DFT results

AlBN2 (Cm), under 1.5 GPa pressure
functional: DFT-LDA
volume per atom: 8.7 A^3/atom

Zn5Ge (C2/m)
functional: GGA-PBEsol
volume per atom: 15.0 A^3/atom

ordered InAs0.5Sb0.5 (I-42d)
functional: optB88-vdW
volume per atom: 33.3 A^3/atom

Nb2Ni3Co (R-3m), under 2.5 GPa pressure
functional: PET-MAD-S 1.6 (machine-learned potential)
volume per atom: 12.5 A^3/atom

Nb3In (P63/mmc)
functional: r²SCAN
volume per atom: 18.9 A^3/atom
experiment: Nb3In (Pm-3n): volume = 18.64 Å³/atom (diffraction)

SrMg2Bi2 (I4/mmm), ε_biax = -1% in the (001) plane
functional: r²SCAN
volume per atom: 30.6 A^3/atom

Mg4Au4GaSn3 (P-43m)
functional: TM
volume per atom: 21.3 A^3/atom

Nb2VRh (P4/mmm), ε_biax = +3% in the (001) plane
functional: PET-OMAD-S (machine-learned potential)
volume per atom: 15.9 A^3/atom

Tl2ZnSiTe4 (I-42m)
functional: r2SCANh+SOC
volume per atom: 31.2 A^3/atom

FeRh3Al2 (P4/mmm)
functional: DFT-LDA
volume per atom: 12.8 A^3/atom

NbRh2Al3 (P4/mmm), ε_biax = +2% in the (001) plane
functional: HSE
volume per atom: 14.5 A^3/atom

Li3PTeSe3 (Cm), +1.5% biaxial strain in the (100) plane
functional: BLYP
volume per atom: 26.9 A^3/atom

SrMgGe (Pnma)
functional: r²SCAN
volume per atom: 25.7 A^3/atom

Tl2KGaF6 (Fm-3m)
functional: SevenNet-l3i5 (machine-learned potential)
volume per atom: 18.0 A^3/atom

Sr2Ag (Pnnm), under 4 GPa pressure
functional: PET-OMat-S (machine-learned potential)
volume per atom: 36.9 A^3/atom

CuAsTe (Pnma)
functional: DFT-LDA
volume per atom: 23.9 A^3/atom